crystal & symmetry & system & method & remark & result & measured \\
\hline
La3CuSnSe7 & P6_3 & light: 520, lifetime: 1, gap: HSE06, bands: semilocal, shift: -0.53 & AMSET (on r2SCAN's bands) & with an input set by hand & μ$_n$ in the cell 13.8 cm2/V·s; μ$_p$ in the cell 8.7 cm2/V·s & - \\
manganese iron silicide (MnFeSi$_2$) & P2$_1$ & - & r2SCAN & - & total magnetic moment per atom 0.79 μB per atom & - \\
BiSiTe3 & P-31m & - & HSE06 & - & calculated bandgap 1.18 eV & BiSiTe3 (R-3): band gap 0.25 eV (infrared absorption edge) \\
HfZr3Se6 & C2/m & (001) surface & r2SCAN & - & surface energy per unit area 0.52 J/m2 & - \\
ordered AgIn$_{0.5}$Ga$_{0.5}$TeSe & C2 & - & r2SCAN+rVV10 & - & formation energy from the elements -0.40 eV per atom & - \\
Hf5AgBi3 & P63/mcm & - & r2SCAN & - & bulk modulus B 117 GPa & - \\
ordered AgBTe$_{1.5}$S$_{0.5}$ & C2 & (201) slab & r2SCAN & - & surface energy per unit area 0.25 J/m2 & - \\
scheelite-type BiAsO$_4$ & - & (114) slab & r2SCAN & - & surface energy per unit area 0.64 J/m2 & - \\
ordered Ba$_{0.5}$Ca$_{0.5}$Te$_2$ & I422 & - & r2SCAN & - & calculated density 5.30 g cm⁻³; ΔE vs. competing phases 75 meV atom⁻¹; atomization energy per atom 3.48 eV per atom & - \\
scandium hafnium nitride (ScHf$_5$N$_5$) & C2/m & - & r2SCAN & - & volume per atom 12.6 Å3/atom & - \\
potassium sodium tungsten oxide (KNa$_3$WO$_5$) & C2/m & - & r2SCANh & - & calculated bandgap 5.17 eV & - \\
ordered SnSe$_{0.5}$S$_{0.5}$ & P2$_1$/m & - & G0W0 with spin-orbit coupling & - & calculated bandgap 1.17 eV & - \\
manganese nickel arsenide (MnNi$_6$As) & Fm$\bar{3}$m & - & r2SCAN & - & μ_0M (r2SCAN) 0.91 T & - \\
CaO$_2$H$_2$-II & - & - & diffusion Monte Carlo on cohesion (with LDA's fixed nodes) & - & DMC cohesive energy 4.41 eV per atom & CaO2H2 (P-3m1): cohesive energy 4.3487 eV per atom (298.15 K, enthalpy of atomisation at 298 K) \\
Al$_4$CdAs$_4$Se & R3m & - & r2SCAN+rVV10 & - & bulk modulus B 72 GPa & - \\
Sr$_6$BiAlB$_6$O$_{18}$ & R$\bar{3}$ & - & r2SCAN & - & volume per atom 12.3 Å3/atom & - \\
Ti$_3$Fe$_3$Li$_4$Sb$_2$O$_{16}$ & P1 & - & r2SCAN+U & - & total magnetic moment per atom 0.00 μB per atom & - \\
Mn-Fe-Co compound Mn$_5$FeCo$_6$ & Cmmm & - & r2SCAN & - & calculated density 8.26 g cm⁻³; ΔE vs. competing phases 60 meV atom⁻¹; atomization energy per atom 4.24 eV per atom; total DOS at the Fermi energy 0.71 per eV per atom & - \\
SrOHF & Pmn2$_1$ & - & r2SCAN & - & total magnetic moment per atom 0.00 μB per atom & - \\
rubidium tungsten oxide (Rb$_2$W$_2$O$_7$) & C2/c & - & r2SCAN & - & volume per atom 19.7 Å3/atom & - \\
yttrium aluminum carbide (Y$_5$Al$_3$C$_4$) & P4/mbm & - & r2SCAN & - & total magnetic moment per atom 0.00 μB per atom & - \\
TiW3N4 & Pm-3m & - & PBEsol+DMFT at 600 K, paramagnetic & - & correlation-induced mass enhancement calculated with DMFT 1.02; DMFT Sommerfeld coefficient per mole of formula units 12.0 mJ/(mol K²); DMFT instantaneous local magnetic moment 1.446 μB; DMFT local moment m$_{loc}$ on long timescales 0.04 μB; DMFT gap in the paramagnetic phase 0.0 eV & - \\
Hf4BN3 & P63/mmc & - & r2SCAN & - & total magnetic moment per atom 0.00 μB per atom & - \\
ZnAsP & I212121 & - & the RPA on formation and cohesion (on r2SCAN's orbitals) & from grey As & RPA energy of formation ΔE$_f$ -0.183 eV per atom & - \\
MnP-type MoAs & Pnma & - & r2SCAN & - & first-step mass gain due to S uptake 12.5 % & - \\
Ti6ZnSn & Pm-3 & - & r2SCAN & - & volume per atom 17.1 Å3/atom & - \\
In3AlN4 & Cm & - & G0W0 from r2SCAN & - & calculated direct–fundamental quasiparticle gap difference (G₀W₀, electron–hole interaction neglected) 0.00 eV & - \\
LuWO4 & P-1 & - & r2SCAN+U & - & bulk modulus B 167 GPa & - \\
manganese cobalt boride (MnCo$_3$B$_4$) & Pm & - & r2SCAN & - & bulk modulus B 269 GPa & - \\
cubic ZrB & - & - & r2SCAN & - & volume per atom 14.8 Å3/atom & - \\
Ac-Pt-Hg compound AcPt$_4$Hg & F$\bar{4}$3m & (111) slab & r2SCAN & - & surface energy per unit area 1.34 J/m2 & - \\
calcium lead telluride (CaPbTe$_2$) & R$\bar{3}$m & (0001) slab & r2SCAN+rVV10 & - & surface energy per unit area 0.52 J/m2 & - \\